Tb4GaSbS9 (Aea2): calculated and measured properties

Volume. Calculations give 21.94 Å³/atom with SCAN, 21.37 Å³/atom with vdW-DF-cx, 21.63 Å³/atom with vdW-DF3-opt2, 22.11 Å³/atom with r²SCANh, 21.77 Å³/atom with rev-vdW-DF2, 22.17 Å³/atom with optB88-vdW, 22.1 Å³/atom with PBE0, 22.18 Å³/atom with r2SCAN, 23.13 Å³/atom with revPBE, 20.63 Å³/atom with LDA, 22.65 Å³/atom with rVV10, 23.48 Å³/atom with B3LYP, 22.11 Å³/atom with HSE06 and 21.24 Å³/atom with PBEsol. In the lab it is 21.94 Å³/atom (293 K, diffraction).

Band gap. Calculations give 2.46 eV with r²SCAN+U, with Tb³⁺ and U = 5 eV, on the r²SCAN structure. Measurements give 2.44 eV (orthorhombic).